{"formula": "PbZrO3", "sg": "I4/mcm, no. 140", "xc": "PBE", "volume per atom [Å³ per atom]": 14, "observed": "PbZrO3 (Pbam): volume 14.25 Å³/atom (300 K, diffraction)"}